compound	symmetry	case	experimental value	functional	mean atomic volume [A^3/atom]
Ge3 Ni1 Pt2 Ti2 Zr1	Cm, No. 8	-	-	PBEsol	17
Al2NbB4	Immm	-	-	PET-MAD-S 1.6 (machine-learned potential)	9
Ga3 In2 N3 Sb2	R3m, No. 160	-	-	PBEsol	18
cubic potassium tantalate	-	-	volume 12.69 Å³/atom (298 K, diffraction)	r2SCAN	13
Al2 In1 Zr1	P4/mmm, No. 123	-	-	r2SCAN	19
Hf1 Pt1 S1 Se3	Pm, No. 6	-	-	LDA	20
Cs3PO2S2	Imm2	-	-	PBEsol	30
Be1 Cu2 Se4 Sn1	Aem2, No. 39	-	-	r2SCAN	22
Al4 In2 P1 Sb5	P3m1, No. 156	-	-	BEEF-vdW	31
Ca1 Ga1 La1 Si1	Amm2, No. 38	-	-	PET-OMat-S (machine-learned potential)	26
Mg1 Ni4 Si3 Y2	P-4m2, No. 115	-	-	r2SCAN	15
Cu1 Sb3 Sn2	Cm, No. 8	-	-	r2SCAN	32
In1 Sc1 Zr4	Cmmm, No. 65	-	-	rev-vdW-DF2	23
Hf1 Pt2 Se6	C2/m, No. 12	-	-	LDA	22
Mg1 O6 Zn5	C222, No. 21	-0.8% (010) biaxial strain	-	rigid-ion Morse (force field)	12
C1 Gd2 N2 O2	P-3m1, No. 164	-	-	HSE06	15
Al1 Cr2 O6 Sc1	R3, No. 146	-	-	r2SCAN+rVV10	10
Au3 Cu1 Ni8	P-6m2, No. 187	3 GPa	-	EAM (force field)	13
C3 Ta2 Zr1	I4/mmm, No. 139	uniaxial strain ∥ [100]: -1.2%	-	r2SCAN	12
SrPdS2O	Cmcm	-	-	PET-OMat-S (machine-learned potential)	19
LiGaS2	Pmn21	-	LiGaS2 (Pna21): volume 19.90 Å³/atom (diffraction)	SOGGA	20
Sn2 V1	Fddd, No. 70	-	volume 20.24 Å³/atom (diffraction)	HSEsol	19
Co2 Cu1 Zr3	P4/mmm, No. 123	-	-	r2SCAN	16
Ag1 Cu1 K2 Te2	P-6m2, No. 187	-	-	AM05	30
Al3 Cu2 Ir1 Ti3	P-62m, No. 189	12 GPa	-	PBEsol	14
Mg3 S1 Te2	P3m1, No. 156	-	-	HSE06	30
Li1 Rh1 Si1 Zr1	F-43m, No. 216	-	-	HSE06	14
Cd1 Hg1 Te4 Zn2	Cm, No. 8	-1% (001) biaxial strain	-	r2SCAN	32
xenon	Fm-3m, No. 225	-	-	PET-MAD-S 1.6+D3(BJ) (machine-learned potential)	59
UNi4Al	F-43m	+2% biaxial strain in the (001) plane	-	r2SCAN+rVV10	13
Ga2Al2PAs3	P3m1	-	-	PBEsol	22
Ca1 O6 P1 Pd1	P312, No. 149	-	-	r2SCAN+rVV10	11